Simulation summary

At the PET-OMAD-S (machine-learned potential) level, ZrRhAl5 (P4/mmm) (remark: without LO-TO splitting) shows a top zone-centre optical mode of 351 cm-1. According to PBEsol, trigonal Co2AgGa2 (P-3m1) (remark: without LO-TO splitting) has a top zone-centre optical mode of 289 cm-1. At the PET-MAD-S 1.6 (machine-learned potential) level, orthorhombic Ba2SrNa (Pmmm) (remark: doubtful: it relaxed to a cell whose proportions differ from the given one's by over 8%; without LO-TO splitting) shows a top zone-centre optical mode of 103 cm-1. At the PET-OMAD-S (machine-learned potential) level, tetragonal InAl2P3 (I-4m2) (remark: without LO-TO splitting) shows a top zone-centre optical mode of 425 cm-1. According to r2SCAN, orthorhombic Ta2PtPd (Cmmm) (+1.5% biaxial strain in the (001) plane, other dimensions held) (remark: without LO-TO splitting) has a top zone-centre optical mode of 185 cm-1. At the PBEsol level, NaNCO (R-3) (on the lattice of AgNCO) (remark: without LO-TO splitting) shows a top zone-centre optical mode of 2162 cm-1. According to PBEsol, tetragonal TiIrRuAl6 (P4mm) (remark: without LO-TO splitting) has a top zone-centre optical mode of 426 cm-1. At the PET-OMat-S (machine-learned potential) level, trigonal AgNi2InSb (P3m1) (remark: without LO-TO splitting) shows a top zone-centre optical mode of 220 cm-1. According to PBEsol, hexagonal Hf5ZrO6 (P-6) (remark: without LO-TO splitting) has a top zone-centre optical mode of 550 cm-1. According to HSE06, cubic MgZrRu4 (F-43m) (on the lattice of MgZrCo4) (remark: without LO-TO splitting) has a top zone-centre optical mode of 383 cm-1. At the SOGGA level, stannite-type copper cadmium tin selenide (+4.5% uniaxial strain along [001]) (remark: without LO-TO splitting) shows a top zone-centre optical mode of 224 cm-1. According to r2SCAN, ilmenite NiTiO3 (R-3) (-1.5% uniaxial strain along [0001]) (remark: not the ground state; without LO-TO splitting) has a top zone-centre optical mode of 697 cm-1. Measurements on unstrained NiTiO3 (R-3) find a highest zone-centre phonon of 705 cm⁻¹ (powder, Raman spectroscopy). According to HSE06, trigonal InAl3SbAs3 (P3m1) (+3% biaxial strain in the (10-10) plane) (remark: without LO-TO splitting) has a top zone-centre optical mode of 355 cm-1. According to HSE06, orthorhombic scandium monogermanide (Cmcm) (+0.8% biaxial strain in the (001) plane) (remark: without LO-TO splitting) has a top zone-centre optical mode of 268 cm-1. According to MACE-MPA-0 (machine-learned potential), rhombohedral BaHfSe3 (R-3c) (remark: without LO-TO splitting) has a top zone-centre optical mode of 234 cm-1. At the rev-vdW-DF2 level, rhombohedral PtN2O2 (R-3m) (at 1 GPa) (remark: without LO-TO splitting) shows a top zone-centre optical mode of 2340 cm-1.